Computed values

Q: What does HSE give for Pt₃Al₄ (R3̄m) (on the lattice of Rh3Al4)?
A: The computed energy gap is 0.00 eV.

Q: What does GFN1-xTB (tight binding) give for SnSi₄C₃Ge₂ (Imm2) (+0.5% biaxial strain in the (100) plane)?
A: The computed energy gap is 0.00 eV.

In the lab, Si0.5Ge0.5 (alloy, amorphous) shows an optical gap of 1.45 eV (film, hydrogenated a-Si,Ge:H, about 50 at.% Ge, glow discharge, Tauc plot).
Task: estimate the rSCAN result for zinc-blende Si₀.₅Ge₀.₅ (+2% uniaxial strain along [001], other dimensions held).
Answer: computed energy gap 0.69 eV

Q: What does SCAN give for GaBN₂ (P3m1) (+2% biaxial strain in the (0001) plane, other dimensions held)?
A: The computed energy gap is 3.49 eV.

Task: estimate the HSE result for Hg₂Mg₅S₄Se₃ (R3m).
Answer: computed energy gap 1.24 eV

Q: What does PBEsol+DMFT give for BaCuO2 (Cmmm) (+0.8% uniaxial strain along [010])?
A: The computed energy gap is 1.61 eV.

Q: What does HSE06+D3 give for C₂H₈BrN (C2/m) (on the lattice of C2H8IN)?
A: The computed energy gap is 5.87 eV.

Q: What does GGA-PBEsol give for Ga₄B₃N₇ (R3)?
A: The computed energy gap is 3.36 eV.

Q: What does GGA-PBEsol give for LiLaTi2O6 (R3)?
A: The computed energy gap is 2.69 eV.

Experimentally, N2 (Pa-3) has an optical gap of 8.5 eV (film, 6 K, VUV absorption).
Task: estimate the HSE06+D3 result for N (C222₁) (at 2 GPa).
Answer: computed energy gap 9.05 eV

Task: estimate the HSE result for LaTiPt2Ge2 (P-3m1) (on the lattice of LaTiNi2Ge2).
Answer: computed energy gap 0.00 eV

In the lab, unstrained V3Ge (Pm-3n) shows a band gap of 0 eV (a metal, no gap).
Q: What does DFT-LDA give for A15 V₃Ge (+2.25% shear strain between [001] and [110])?
A: The computed energy gap is 0.00 eV.

Q: What does PBEsol+DMFT give for BaSrCu₃O₅ (Pm)?
A: The computed energy gap is 0.00 eV.

Q: What does mBEEF give for V₂Rh₂In (I4/mmm)?
A: The computed energy gap is 0.00 eV.

Task: estimate the HSE06@PBE result for ordered Mg₀.₅Hg₀.₅S (P3m1) (at 2 GPa).
Answer: computed energy gap 1.81 eV

Q: What does r²SCAN+SOC give for SrAuIn (Pnma) (+2.25% biaxial strain in the (001) plane)?
A: The computed energy gap is 0.00 eV.